DFT results

Calculations on Ba$_{3}$SrCl$_{4}$Br$_{4}$ (No. 107) with DFT-PBEsol yield a Voigt–Reuss–Hill shear modulus of 11.80 GPa, an isotropic Young's modulus in the Voigt–Reuss–Hill (VRH) scheme of 31.48 GPa, a Γ-point frequency of the computational cell's topmost phonon branch of 173.2 1/cm, a mixing enthalpy with respect to P4/nmm SrClBr and P4/nmm BaClBr of 3.915 meV atom⁻¹, a ν$_{VRH}$ of 0.334 and a longitudinal wave velocity of the polycrystalline aggregate of 3.421 km s⁻¹.

With DFT-PBEsol, we obtain for Zn3SbI3 (Pm) a K$_{0}$ of 20 GPa.

Calculations on Zr$_{4}$PtCu (No. 97) with MACE-MPA-0 (machine-learned potential) yield a formation energy from the elements of -0.45 eV/atom.

With AFQMC, we obtain for B2 caesium hydride a cohesive energy per atom of 1.829 eV/atom. As measured, CsH (Fm-3m) has a cohesive energy of 82 kcal/mol.

Calculations on SrMgLa$_{2}$ (No. 225) with hybrid DFT (HSE06) yield a cell volume per atom of 37.5 Å³ per atom.

With DFT (r2SCAN), we obtain for LaYGaAl (Amm2) a density of states within about 0.2 eV of the Fermi energy of 0.688 states/eV per atom, a mean Fermi speed of 2.520 10⁵ m/s, a direction-averaged ω$_{p}$ of 2.244 eV and a (ρλ)_avg over directions of 28.27 10⁻¹⁶ Ω m².

Calculations on ordered Sn$_{0.25}$Ge$_{0.75}$ (No. 115) ((001)-plane biaxial strain: +0.5%) with DFT (r2SCAN) yield a cell volume per atom of 25.9 Å³ per atom.

Calculations on Rb2CrF5 (P4/mmm) (+1.5% biaxial strain in the (001) plane) with HSE03 yield a calculated band gap E$_{g}$ of 4.85 eV.

With PBEsol+DMFT, we obtain for VNbP2 (P-3m1) a calculated band gap E$_{g}$ of 0.00 eV.

Calculations on Mg3BN3 (P4/mmm) with mBJ (remark: doubtful) yield an orientationally averaged effective hole mass (harmonic average) of 1.022 mₑ.

With SCAN, we obtain for CdIr2Sn2 (P-3m1) (+3% biaxial strain in the (0001) plane, other dimensions held) a density of states within about 0.2 eV of the Fermi energy of 0.429 states/eV per atom, an E$_{strained}$ − E$_{unstrained}$ of 33.55 meV atom⁻¹ and an average of the two in-plane principal stresses (tension taken as positive) of 8.612 GPa.

Calculations on K$_{2}$LaTlI$_{6}$ (No. 146) with DFT (r2SCAN) yield a formation energy from the elements of -1.67 eV/atom.

With PBEsol on HSE06 bands+SOC, we obtain for Mg$_{2}$OS (No. 59) ((001)-plane biaxial strain: +1.6%) a direction-averaged μ$_{e}$ at 300 K of 140.9 cm2/V·s, a mean mobility of electrons parallel to the strained plane at T = 300 K of 143.4 cm2/V·s and a cross-plane electron mobility (normal to the strained plane, 300 K) of 136.0 cm2/V·s.

With DFT (r2SCAN), we obtain for NbPO$_{5}$ (niobyl phosphate) (No. 129) ((100)-plane biaxial strain: +1.6%) (remark: without LO-TO splitting) a highest optical phonon frequency at Γ of 1161 1/cm.

Calculations on BaCdPt$_{2}$Al (No. 119) with hybrid DFT (HSE06) yield a calculated band gap E$_{g}$ of 0.00 eV.

Calculations on CuPdIn (C2/m) (on the lattice of PtPdIn) with DFT-PBEsol yield a density of states within about 0.2 eV of the Fermi energy of 0.399 states/eV per atom, a direction-averaged ω$_{p}$ of 7.199 eV and a (ρλ)_avg over directions of 8.848 10⁻¹⁶ Ω m².

With hybrid DFT (HSE06), we obtain for PbO$_{2}$ (plumbic oxide) (No. 62) a cell volume per atom of 13.1 Å³ per atom. Experimentally, PbO2 (P42/mnm) has a volume of 13.87 Å³/atom (diffraction).

Calculations on Ca$_{3}$PbS$_{4}$ (No. 123) with DFT-PBEsol yield a formation energy from the elements of -1.79 eV/atom.

With DFT-PBEsol, we obtain for Li6AsBi (P-6m2) a C33 of 80.94 GPa, a C44 of 16.84 GPa, a ν$_{VRH}$ of 0.184, a longitudinal wave velocity of the polycrystalline aggregate of 4.129 km s⁻¹, a v$_{t}$ (polycrystal) of 2.569 km s⁻¹ and a Debye temperature Θ$_{D}$ from the average sound velocity of 320.9 K.

Calculations on NbNi$_{2}$Ga (No. 123) with OFR2 yield a cell volume per atom of 12.8 Å³ per atom.

Calculations on CdHg2S2Se (Cmc21) with Stillinger-Weber (force field) yield a Voigt–Reuss–Hill shear modulus of 26.76 GPa, an isotropic Young's modulus in the Voigt–Reuss–Hill (VRH) scheme of 70.11 GPa, a ν$_{VRH}$ of 0.310, a longitudinal wave velocity of the polycrystalline aggregate of 3.726 km s⁻¹, a v$_{t}$ (polycrystal) of 1.955 km s⁻¹ and a Debye temperature Θ$_{D}$ from the average sound velocity of 219.9 K.

With DFT (r2SCAN), we obtain for Al$_{4}$GaP$_{3}$Se$_{3}$ (No. 25) (remark: without LO-TO splitting) a highest optical phonon frequency at Γ of 458 1/cm.

Calculations on MoReS$_{3}$Se (No. 156) with DFT (LDA) (remark: doubtful: it includes the strain energy of another functional's geometry) yield a formation energy from the elements of -0.70 eV/atom.

Calculations on La$_{2}$C$_{2}$SO (No. 8) with DFT (LDA) (remark: doubtful: it includes the strain energy of another functional's geometry) yield a mixing enthalpy with respect to C2/m LaCO and C2/m LaCS of 159.6 meV atom⁻¹.

Calculations on BaSrMn$_{2}$Sn$_{2}$Sb$_{2}$ (No. 38) with MACE-MPA-0 (machine-learned potential) yield a cell volume per atom of 28.2 Å³ per atom.

With DFT-PBEsol, we obtain for BiNbO$_{4}$ (bismuth orthoniobate) (No. 36) ((001)-plane biaxial strain: -1%) a calculated minimum direct energy gap of 2.784 eV. In the lab, unstrained BiNbO4 (P-1) shows a band gap of 3.36 eV (powder, diffuse reflectance).

With hybrid DFT (HSE06), we obtain for RhPtNi$_{2}$Ge$_{2}$ (No. 99) (remark: doubtful: it includes the strain energy of another functional's geometry) a formation energy from the elements of -0.53 eV/atom.

With optPBE-vdW, we obtain for GaCl2I (C2/m) (at 3 GPa) a cell volume per atom of 28.8 Å³ per atom.

With hybrid DFT (HSE06), we obtain for FeRh3Al2 (P4/mmm) a formation energy from the elements of -1.09 eV/atom.

Calculations on In3BP4 (P-4m2) with DFT-PBEsol (remark: without LO-TO splitting) yield a highest optical phonon frequency at Γ of 585 1/cm.

Calculations on AuAlO2 (Pna21) with HSE06+BSE yield a n at 589 nm including e–h interaction of 2.258.

Calculations on RuAuZn$_{2}$ (No. 123) with DFT-PBEsol yield a C13 of 156.7 GPa, a C33 of 212.5 GPa, a C44 of 105.5 GPa, a direction-averaged ω$_{p}$ of 5.035 eV, an intraband plasma energy for polarisation parallel to the basal plane of 5.495 eV and an intraband plasma frequency ω$_{p}$ (E ∥ c) of 3.959 eV.